Pt4GeSi3 (Pm)
functional: LDA
remark: doubtful: it includes the strain energy of another functional's geometry
formation energy: -0.64 eV/atom

ordered Hf₀.₅Zr₀.₅O₂ (I4₁/a)
functional: r²SCAN
calculated band gap: 4.72 eV

Li4InVO6 (Cm), +1% biaxial strain in the (001) plane
functional: PBE0
calculated smallest direct gap: 4.905 eV

ZrTi4Nb3N8 (R3m), at 20 GPa
functional: MS2
calculated band gap: 0.00 eV

ordered ZnS₀.₅Se₀.₅ (P4̄m2)
functional: PBE
calculated smallest direct gap: 1.475 eV

TiGeO₄ (F4̄3m), under 3 GPa
functional: MACE-MPA-0+D3(BJ) (machine-learned potential)
remark: without LO-TO splitting
highest zone-center phonon frequency: 995 cm-1

CsSnClI2 (Pmmm), -1.5% uniaxial strain along [010]
functional: PBE
volume: 43.5 Å³/atom

Ag₂TaAsO₆ (R3̄)
functional: r²SCAN
formation energy: -1.51 eV/atom

KInS₂ (R3̄m), constrained to the AgInS₂ lattice
functional: r²SCAN
mean distance to the nearest neighbour: 2.647 Å
mean distance from the K site to its 6 nearest neighbours: 2.867 Å

AlBN2 (P3m1), -4.5% biaxial strain in the (0001) plane, other dimensions held
functional: GW (G₀W₀@PBEsol)
calculated smallest direct gap: 6.036 eV

LiBaTiBiO₆ (F4̄3m), under 12 GPa
functional: PBE0
calculated smallest direct gap: 3.442 eV

RuWO₅ (Amm2)
functional: PBEsol
formation energy: -1.62 eV/atom

Ba₂CdOsO₆ (Fm3̄m), under 3 GPa
functional: r²SCAN
volume: 14.1 Å³/atom

Nd₂NiO₄ (I4/mmm), -2% isotropic strain within the (110) plane
functional: PBEsol
volume: 12.1 Å³/atom
observed: unstrained Nd2NiO4 (I4/mmm): volume = 12.96 Å³/atom (diffraction)

TiPtSi₂ (Pmma)
functional: PET-OMat-S (machine-learned potential)
remark: doubtful: it relaxed to a cell whose proportions differ from the given one's by over 8%
volume: 14.3 Å³/atom

GeSb₂S₄, 2D form, constrained to the GeSb₂Se₄ lattice
functional: revPBE
remark: doubtful
density of states within about 0.2 eV of the Fermi level: 0.133 states/eV per atom

LuPtCu₄ (F4̄3m)
functional: LDA
density of states within about 0.2 eV of the Fermi level: 0.595 states/eV per atom

CsPbI3 (P4/mbm), +1% biaxial strain in the (001) plane
functional: PBE
volume: 51.6 Å³/atom
observed: unstrained CsPbI3 (Pnma): volume = 44.51 Å³/atom (295 K, diffraction)

GeBiSbTe₄ (R3̄m)
functional: r2SCAN+rVV10
mean electron effective mass: 0.11 m_e

CrFeNi₂P₂ (P6̄2m), +3% isotropic strain within the (0001) plane
functional: PBE
lattice constant a: 5.991 Å
lattice constant c: 6.741 Å
density: 6.827 g/cm³
mean distance to the nearest neighbour: 2.308 Å
shortest distance from Cr to its first shell of neighbours: 2.410 Å
longest distance from Cr to its first shell of neighbours: 2.719 Å

ordered W₀.₅Mo₀.₅SeTe (P6̄m2), -1.2% isotropic strain within the (0001) plane
functional: rev-vdW-DF2
mean electron effective mass: 0.74 m_e

LaYAl2O6 (R32), +2.4% biaxial strain in the (0001) plane
functional: LAK
calculated band gap: 5.24 eV

ordered Sn₀.₅Ge₀.₅Te (C2/m), C2/m-ordered
functional: LAK
remark: doubtful: it includes the strain energy of another functional's geometry
formation energy: 0.01 eV/atom

W₃Mo₃Co₇ (R3m), +3% strain along the [0001] axis, no transverse cell relaxation
functional: PBE
net magnetic moment: 0.14 μB/atom

NiCu₄ (C2/m), (001) plane strained biaxially by +3%, remaining dimensions unchanged
functional: PET-OMAD-S (machine-learned potential)
energy relative to the unstrained cell: 20.87 meV/atom
mean in-plane stress, positive in tension: 9.311 GPa

LiMgSb (P4/nmm)
functional: PBE+D3(BJ)
formation energy: -0.54 eV/atom

normal spinel magnesium gallium oxide, -3% isotropic strain within the (001) plane
functional: GFN1-xTB (tight binding)
energy relative to the unstrained cell: 6.316 meV/atom
mean in-plane stress, positive in tension: -3.253 GPa

NbMoPt₆ (P6̄m2), constrained to the NbMoCo₆ lattice
functional: WC
density of states within about 0.2 eV of the Fermi level: 0.685 states/eV per atom

Sr₂HfRuO₆ (C2/m)
functional: vdW-DF2
formation energy: -2.98 eV/atom

Ir2Pd4Ge2Si (Pm)
functional: PBEsol
density of states within about 0.2 eV of the Fermi level: 0.416 states/eV per atom

PbSrTi2O6 (P4mm)
functional: PBE
remark: without LO-TO splitting
highest zone-center phonon frequency: 773 cm-1

AgCuCd (Imma)
functional: PBEsol
lattice constant a: 4.961 Å
lattice constant b: 5.522 Å
lattice constant c: 7.194 Å
density: 9.566 g/cm³
mean distance to the nearest neighbour: 2.664 Å
shortest distance from Ag to its first shell of neighbours: 2.584 Å